Computed values

PBEsol predicts that Mn3PdN antiperovskite (FM ordering) has a magnetization M of 1.78 μB/atom.
PBE predicts that Nb2FeGe4 in Cmcm has a magnetization M of 0.38 μB/atom.
PBEsol gives L21 CrRu2Si (remark: not the ground state) a magnetization M of 0.50 μB/atom.
r²SCAN gives calcium iron molybdenum antimonide (Ca2FeMoSb4) in P-4m2 (P = 6 GPa) a magnetization M of 0.33 μB/atom.
PBE predicts that gamma′-Co4N has a magnetization M of 1.26 μB/atom.
PBEsol predicts that CaMnBi2 intermetallic in P4/nmm has a magnetization M of 0.00 μB/atom.
HSE06 gives vanadium tin sulfide (VSnS4) in P-3m1 a magnetization M of 0.17 μB/atom.
HSE06 predicts that barium titanium ruthenium oxide (Ba2TiRuO6) in Amm2 (remark: doubtful) has a magnetization M of 0.20 μB/atom.
PBE gives yttrium neodymium oxide (YNdO3) in P3m1 (P = 8 GPa) a magnetization M of 0.60 μB/atom.
PBE+U gives Co2SbVO6 in Cmcm a magnetization M of 0.00 μB/atom.
LDA predicts that iron rhodium nitride (Fe3RhN) in Pm-3m (ε_biax = -0.8% in the (111) plane) (remark: doubtful) has a magnetization M of 1.30 μB/atom. In experiments on unstrained Fe3RhN (Pm-3m), the saturation moment per atom is 1.66 μB (powder, saturation magnetisation).
LDA predicts that V2SSeTe2 in Cm has a magnetization M of 0.19 μB/atom.
PBEsol gives hafnium titanium vanadium oxide (Hf2TiVO8) in Cm (ε_biax = +2% in the (100) plane) a magnetization M of 0.08 μB/atom.
r²SCAN predicts that Ni3Pd intermetallic in Fm-3m (P = 5 GPa) has a magnetization M of 0.59 μB/atom. Experimentally, Ni0.75Pd0.25 (alloy, Fm-3m) at ambient pressure has a saturation moment per atom of 0.59 μB.
r²SCAN gives TaWCo4 intermetallic in F-43m a magnetization M of 1.19 μB/atom.
PBEsol predicts that NiFe intermetallic in R-3m (+1% [0001] uniaxial strain) has a magnetization M of 1.57 μB/atom. Experimentally, unstrained Fe0.5Ni0.5 (alloy, Fm-3m) has a saturation moment per atom of 1.65 μB (magnetisation).
PW91 gives FePd6In intermetallic in P4/mmm (in the unit cell of FePd6Au) a magnetization M of 0.53 μB/atom.
r²SCAN gives cobalt chromium oxide (CoCr2O4) in F-43m a magnetization M of 0.86 μB/atom. Measurements on CoCr2O4 (phase not stated) find a saturation moment per atom of 0.0257 μB (4.2 K, measured at 10 kOe).
AM05 predicts that Mn2GaSi in Pmn21 (spins ferromagnetic) has a magnetization M of 1.05 μB/atom.
LDA gives Mo3CrN4 in C2/m (at 10 GPa) a magnetization M of 0.00 μB/atom.
PBE+U predicts that Ni2SiO4 in Fd-3m (spins ferromagnetic) has a magnetization M of 0.57 μB/atom.
rSCAN predicts that KVSe2 in R3m has a magnetization M of 0.50 μB/atom.
revTPSS gives neodymium aluminum gallium oxide (Nd2AlGaO6) in R-3 (+3% equibiaxial strain in (0001), other strain components zero) a magnetization M of 0.60 μB/atom.
HSE06 gives MnZnS2 in Cm (+2% biaxial strain in the (010) plane, other dimensions held) a magnetization M of 0.00 μB/atom.
r²SCAN gives manganese telluride (MnTe) in P63/mmc (P = 4 GPa) a magnetization M of 0.00 μB/atom.
PBE gives lithium manganese vanadium oxide (Li2MnV3O8) in R3m (P = 4 GPa) a magnetization M of 0.57 μB/atom.
LDA gives CaCu5-type YNi5 a magnetization M of 0.00 μB/atom.
optB88-vdW gives AgCrSeTe in R3m (ε_biax = +3% in the (0001) plane) a magnetization M of 0.75 μB/atom.
PBE+U gives Li2Eu2Hg intermetallic in P4/mbm a magnetization M of 0.00 μB/atom.
r²SCAN gives Ni2In2O5 in Cmc21 a magnetization M of 0.45 μB/atom.
revPBE predicts that barium calcium osmium oxide (Ba2CaOsO6) in Fm-3m (P = 12 GPa) has a magnetization M of 0.19 μB/atom.
PBE gives CoPt2Ni intermetallic in Pmmm (ε_biax = -4.5% in the (001) plane) a magnetization M of 0.73 μB/atom.